[PBE] Y10Ge3Si3 (P-62m): formation energy = -0.79 eV per atom
[GW (G₀W₀@PBE)] LaYO3 (P3m1): calculated band-gap energy = 5.91 eV
[PBE] MnFe (Pm-3m): total magnetic moment per atom = 1.56 μB/atom
[PBEsol] InBi (Immm), +1% axial strain in the [100] direction: atomic volume = 29.2 Å³/atom [experiment: unstrained InBi (P4/nmm): volume = 29.88 Å³/atom (diffraction)]